With r2SCAN meta-GGA, we obtain for Al17 C18 Re1 Ta1 Zr35 (space group P3m1) an atomic volume of 17.2 Å³ per atom.

Calculations on InGaTe2 (space group Pnnm) with HSE06 hybrid DFT yield an atomic volume of 36.1 Å³ per atom.

Calculations on Cu2Be3B (space group R-3m) with DFT (PBEsol) yield an atomic volume of 8.2 Å³ per atom.

With r2SCAN meta-GGA, we obtain for Cu2 Se1 (space group P-3m1) an atomic volume of 17.0 Å³ per atom. When Cu2 Se1 (F-43m) is measured, the volume is 16.60 Å³/atom (diffraction).